{"compound": "Mg4CBr4", "space_group": "I4/mmm", "system": "at 3 GPa", "method": "GLLB-SC", "mean electron effective mass [electron masses]": 0.22}
{"compound": "Hf1 O2", "space_group": "P3_121", "system": "+3% shear deformation between [11-20] and [1-100]", "method": "PBEsol", "mean electron effective mass [electron masses]": 0.62}
{"compound": "In1 N4 Sc1 Y2", "space_group": "P2/m", "method": "PBEsol", "mean electron effective mass [electron masses]": 0.26}
{"compound": "ScInN2", "space_group": "P4/mmm", "method": "PBE", "mean electron effective mass [electron masses]": 0.09}
{"compound": "Ga2 La1 O6 Y1", "space_group": "P4/mmm", "method": "r²SCAN", "mean electron effective mass [electron masses]": 0.55}
{"compound": "Cd4 Se1 Te3", "space_group": "P-4m2", "method": "r²SCAN", "mean electron effective mass [electron masses]": 0.09}
{"compound": "Ni3 O6 Te1", "space_group": "R3", "system": "-1% isotropic strain within the (0001) plane", "method": "r²SCAN", "mean electron effective mass [electron masses]": 0.40}
{"compound": "Ga2 La1 O6 Sc1", "space_group": "P4/mmm", "system": "at the lattice parameters of LaYGa2O6", "method": "RPBE", "mean electron effective mass [electron masses]": 1.00}
{"compound": "Sn2PtS6", "space_group": "P-3m1", "method": "LDA", "mean electron effective mass [electron masses]": 0.40}
{"compound": "La1 Lu1 O3", "space_group": "P3m1", "method": "PBE+D3(BJ)", "remark": "doubtful", "mean electron effective mass [electron masses]": 1.28}
{"compound": "S1 Se3 Sn1 Zr1", "space_group": "P3m1", "system": "+2.4% isotropic strain within the (0001) plane", "method": "r2SCAN+rVV10", "mean electron effective mass [electron masses]": 0.45}
{"compound": "SiWO5", "space_group": "Pm", "method": "PBEsol", "remark": "doubtful", "mean electron effective mass [electron masses]": 2.34}
{"compound": "Cd1 Pb1 Se2", "space_group": "R-3m", "system": "+3% biaxial (0001) strain at constant perpendicular cell length", "method": "LDA", "remark": "doubtful: the gap is so narrow that the bands may be inverted", "mean electron effective mass [electron masses]": 0.17}
{"compound": "B1 In1 N4 Sc2", "space_group": "R-3m", "method": "PBEsol", "mean electron effective mass [electron masses]": 0.59}
{"compound": "Al1 As1 Ga3 P3", "space_group": "Cm", "system": "+1.5% isotropic strain within the (010) plane", "method": "PBE", "mean electron effective mass [electron masses]": 0.08}
{"compound": "zincblende AlP", "system": "+0.8% isotropic strain within the (001) plane", "method": "LDA", "mean electron effective mass [electron masses]": 0.33}
{"compound": "Ba2 O5 Sb2", "space_group": "P2_1/c", "system": "+1% isotropic strain within the (001) plane", "method": "r²SCAN", "mean electron effective mass [electron masses]": 0.56}
{"compound": "Ba2 In1 Nb1 O6", "space_group": "P4/mmm", "system": "+1% biaxial (001) strain at constant perpendicular cell length", "method": "vdW-DF2", "mean electron effective mass [electron masses]": 0.47}
{"compound": "Al2 In1 N3", "space_group": "Cc", "system": "-2.25% isotropic strain within the (001) plane", "method": "revPBE", "mean electron effective mass [electron masses]": 0.25}
{"compound": "Na2CuP", "space_group": "Cmcm", "system": "+2.4% uniaxial strain along [100], other dimensions held", "method": "BLYP+D3", "mean electron effective mass [electron masses]": 0.26}
{"compound": "cubic SrTiO3", "space_group": "Pm-3m", "system": "-4.5% biaxial strain in the (111) plane", "measured": "SrTiO3 (Pm-3m): electron mass 1.5 mₑ (a cyclotron mass, at a low temperature, by quantum oscillations, on electron-doped single crystals)", "method": "PBEsol", "mean electron effective mass [electron masses]": 0.49}
{"compound": "S1 Se3 W2", "system": "freestanding sheet, +0.8% in-plane uniaxial strain perpendicular to the shortest lattice vector", "method": "GFN1-xTB (tight binding)", "mean electron effective mass [electron masses]": 0.45}
{"compound": "inverse spinel Mg2SnO4", "space_group": "Imma", "system": "+4.5% shear deformation between [010] and [001]", "method": "LAK", "mean electron effective mass [electron masses]": 0.32}
{"compound": "CaSO4", "space_group": "Pmn21", "method": "PBE", "mean electron effective mass [electron masses]": 0.53}